At the MACE-MPA-0 (machine-learned potential) level, FePtNi intermetallic (P3m1, trigonal) ((11-20)-plane biaxial strain: +1.6%) shows a volume per atom of 13 Å³ per atom.
According to SevenNet-l3i5 (machine-learned potential), BaPI (Cc) (-1.2% biaxial strain in the (100) plane) has a volume per atom of 37 Å³ per atom.
Experimentally, unstrained BrF3 (Cmc21) has a volume of 16.07 Å³/atom (diffraction). According to MACE-MPA-0+D3(BJ) (machine-learned potential), BrF3 (Cmc21, orthorhombic) ((001)-plane biaxial strain: +1%) has a volume per atom of 18 Å³ per atom.
According to PET-OMAD-S (machine-learned potential), Hg3Zn2Se2Te3 (R3m) (+1.2% uniaxial strain along [11-20]) has a volume per atom of 30 Å³ per atom.
At the DFT-PBEsol level, Fe2CoNi intermetallic (P4/mmm, tetragonal) ((001)-plane biaxial strain: +1%) shows a volume per atom of 11 Å³ per atom.
At the DFT-PBE level, indium gallium phosphide (In2GaP3) (Cm, monoclinic) shows a volume per atom of 24 Å³ per atom.
At the DFT-r2SCAN level, B2 MgLi (Pm-3m, cubic) shows a volume per atom of 20 Å³ per atom.
At the MACE-MPA-0 (machine-learned potential) level, scandium gallium magnesium oxide (ScGaMgO4) (R3m, rhombohedral) shows a volume per atom of 12 Å³ per atom.